DFT results

## zinc hexafluorostannate in Pn-3
r2SCAN results
magnetization M: 0.00 μ_B/atom

## PbBi2O6 in P-31m
HSE06 results
calculated lowest direct bandgap: 1.81 eV

## Tl3BO3 in P63/m
HSE06 results
calculated lowest direct bandgap: 2.27 eV

## ScAlCO in P63mc
r2SCAN+rVV10 results
D_calc: 3.60 g/cc
energy above the convex hull of competing phases: -37 meV atom⁻¹
E_coh per atom: 6.59 eV/atom

## Ac2C2Te in C2/m, (111) surface
r2SCAN+rVV10 results
surface energy σ: 0.69 J m-2

## Ge(111) terminated with 2/3 F and 1/3 N under +1% strain
Our DFT code (LDA) results
E_grafting: 0.951 eV per site
depth of the valence band maximum below the vacuum level: 6.47 eV
electron affinity (EA): 6.47 eV

## LiMg3NbO6 in C2
r2SCAN+rVV10 results
formation energy from the elements: -2.88 eV/atom

## 0.6-micrometre layer of Al3InP4 containing 1 × 10¹⁵ dopant atoms per cubic centimetre
VASP (mBJ) results
reverse breakdown voltage VBR: 46.5 V
electron ionisation threshold energy: 3.56 eV

## strontium zincate in Pnma
r2SCAN+rVV10 results
volume per atom: 13.6 A^3/atom
lab value: volume = 13.90 Å³/atom (diffraction)

## trisodium orthoborate in P21/c
r2SCAN+rVV10 results
volume per atom: 11.2 A^3/atom
lab value: volume = 12.18 Å³/atom (diffraction)

## CsAu4Sn5 in P-6m2
PBE results
volume per atom: 28.4 A^3/atom

## Y3MgNi2Cu in Pmmn
r2SCAN results
remark: the magnetic order is undecided
magnetization M: 0.06 μ_B/atom

## CsTi3Bi5 in P6/mmm
PBE results
volume per atom: 32.5 A^3/atom

## LaHfIr2 in Cmcm, without spin polarization
r2SCAN+rVV10 results
D_calc: 14.24 g/cc
E_coh per atom: 7.37 eV/atom
DOS at the Fermi level: 0.53 per eV per atom

## CsAlSiO4 in F-43m
r2SCAN results
formation energy from the elements: -2.99 eV/atom

## Zn2P2SeS5 in P21/m
HSE06+D3 results
calculated lowest direct bandgap: 3.24 eV
D_calc: 3.68 g/cc

## NiTi2S4 in C2/m
HSE06 results
calculated Eg: 0.29 eV

## silicon containing 10^19.4 gallium atoms per cm³ as grown in a 10^−3.5 bar hydrogen ambient at 1200 °C
Our DFT code (r2SCAN) results
log10 of the free hole concentration p in cm⁻³: 19.40
base-10 logarithm of the equilibrium solubility in cm⁻³: 20.51
supersaturation of the dopant: -0.502 eV

## CdAlBr3Cl in P-1
HSE06+D3 results
calculated Eg: 3.58 eV

## GeO2 doped to 10^15.6 cm⁻³ with aluminum, grown at 1300 °C in 10^0 bar of hydrogen with the anion chemical potential a fraction 1 of the way from the anion-poor to the anion-rich limit, and subsequently annealed at 700 °C
VASP (PBEsol with hybrid band edges) results
remark: hydrogen from H2 or its compound with the anion, whichever gives it the lower chemical potential
acceptor ionization energy EA: 0.313 eV

## Co2Ni3Al4(010) slab in Cmmm
RPBE results
adsorption energy of atomic hydrogen at the GGA-RPBE level: -0.35 eV
CH3 adsorption energy (RPBE): 1.00 eV
H adsorption energy minus CH3 adsorption energy (RPBE): -1.34 eV

## Ca3Cu2Si2 in Immm
r2SCAN results
volume per atom: 22.4 A^3/atom

## C-face 3C-SiC(111) terminated with 2/3 ML CN and 1/3 ML Cl
Our DFT code (r2SCAN) results
depth of the valence band maximum below the vacuum level: 10.4 eV
electron affinity (EA): 8.64 eV

## TlI in Fm-3m
r2SCAN results
formation energy from the elements: -0.76 eV/atom
lab value: TlI (Cmcm): formation enthalpy = -123.8 kJ/mol (298 K)